trigonal rubidium indium molybdate (P-3m1, trigonal) / a hybrid's calculation of manganese's light (HSE06 ΔSCF on r2SCAN+U's structure, scaled to measurement) / energy of Mn⁴⁺'s ²E line: 1.72 eV
rhombohedral Mg2InNbO6 (R3, rhombohedral), ion: Mn4+ / a hybrid's calculation of manganese's light (HSE06 ΔSCF on r2SCAN+U's structure, scaled to measurement) / energy of Mn⁴⁺'s ²E line: 1.87 eV